As measured, Ni3B (Pnma) has a = 5.227, b = 6.613, c = 4.39 Å (powder XRD, on the paper's own axes). With RPBE, we obtain for Ni3B (Pnma) a unit-cell parameter a of 5.226 Å, a lattice constant b of 6.695 Å and a unit cell dimension c of 4.431 Å. Experimentally, BaMn2Sb2 (I4/mmm) has a Debye temperature of 207 K (tetragonal ThCr2Si2-type, calorimetric, PPMS calorimetry). With DFT-PBE, we obtain for BaMn2Sb2 (I4/mmm) a P-wave velocity of 3.29 km s⁻¹, a transverse sound speed cT of 1.81 km s⁻¹ and a Debye temp. of 198 K. In experiments on Na3PS4 (P-421c), the highest zone-centre phonon is 570 cm⁻¹ (powder, 100 K, Raman). Calculations on tetragonal Na3PS4 (P-421c) with DFT-r2SCAN (remark: without LO-TO splitting) yield a highest optical phonon frequency at Γ of 560 cm⁻¹. Experiment gives Co2Si (Pnma) a formation enthalpy of -115 kJ/mol (298 K). With PET-OMat (a learned potential that was trained on PBE), at its own relaxed structure and not DFT's, we obtain for α-dicobalt silicide a formation energy from the elements of -0.46 eV per atom.